Calculated properties

* tetragonal intermetallic Co2NiBe5 [P4/mmm, #123]: r²SCAN ΔE_f -0.24 eV atom⁻¹
* Sr2CrWO6 [P21/c]: r²SCAN+U ΔE_f -2.79 eV atom⁻¹
* tetragonal cesium potassium palladium fluoride Cs2KPdF6 [I4/mmm, #139]: r²SCAN ΔE_f -2.50 eV atom⁻¹
* monoclinic lutetium chromium selenide LuCr3Se6 [C2/m, #12]: r²SCAN+rVV10 ΔE_f -1.15 eV atom⁻¹
* Na2NpF6 [Immm]: r²SCAN ΔE_f -3.60 eV atom⁻¹
* cubic cesium ytterbium bromide CsYbBr3 [Pm-3m, #221]: r²SCAN+rVV10 ΔE_f -2.18 eV atom⁻¹
* orthorhombic calcium nickel silicide Ca2Ni3Si5 [Ibam, #72]: r²SCAN ΔE_f -0.60 eV atom⁻¹
* orthorhombic copper iron sulfide [Pna21, #33]: r²SCAN ΔE_f -0.53 eV atom⁻¹ [measured: CuFeS2 (tetragonal, I-42d): formation enthalpy -0.469 eV/atom]
* tetragonal barium tantalum iridium boride BaTaIr5B2 [P4/mmm, #123]: PBE ΔE_f -0.45 eV atom⁻¹
* rhombohedral thallium rhodium fluoride TlRhF6 [R-3, #148]: r²SCAN ΔE_f -1.89 eV atom⁻¹
* rhombohedral Br3 Rh1 Te6 [R-3, #148]: PBE ΔE_f -0.29 eV atom⁻¹
* triclinic F11 P1 Pb2 Sr1 [P1, #1]: r²SCAN ΔE_f -2.99 eV atom⁻¹
* tetragonal intermetallic Ti4Re3Cu [P4/mmm, #123]: r²SCAN ΔE_f -0.38 eV atom⁻¹
* tavorite-type iron fluorosulfate [C2/c, #15]: r²SCAN+U+rVV10 ΔE_f -1.79 eV atom⁻¹
* tetragonal P2 S6 Th1 [P42/m, #84]: r²SCAN+rVV10 ΔE_f -0.99 eV atom⁻¹
* tetragonal ordered Zr0.5Ti0.5Rh2Sn [P4/mmm, #123]: r²SCAN ΔE_f -0.81 eV atom⁻¹
* trigonal antimony trioxide [P3221, #154]: PBE ΔE_f -1.08 eV atom⁻¹ [measured: Sb4O6 (solid I): formation enthalpy -1417.1 kJ/mol, or -1.4687 eV/atom (298 K)]
* orthorhombic intermetallic RhIn6 [Pmn21, #31]: r²SCAN ΔE_f -0.22 eV atom⁻¹
* orthorhombic Ag2 B1 Cs1 S3 [Pmmn, #59]: r²SCAN ΔE_f -0.62 eV atom⁻¹
* orthorhombic europium(II) iodide [Pnma, #62]: r²SCAN+rVV10 ΔE_f -1.86 eV atom⁻¹ [measured: EuI2 (P21/c): formation enthalpy -574.6 kJ/mol (298 K, Knudsen effusion)]
* Nb2PTe2 [R-3m]: r²SCAN+rVV10 ΔE_f -0.71 eV atom⁻¹
* Rb2CuF4 [P21/c]: r²SCAN+rVV10 ΔE_f -2.52 eV atom⁻¹
* monoclinic SrFe2O4·H2O [Cm, #8]: r²SCAN+rVV10 ΔE_f -1.82 eV atom⁻¹
* rhombohedral ruthenium niobium telluride Ru3Nb3Te8 [R3, #146]: r²SCAN+rVV10 ΔE_f -0.38 eV atom⁻¹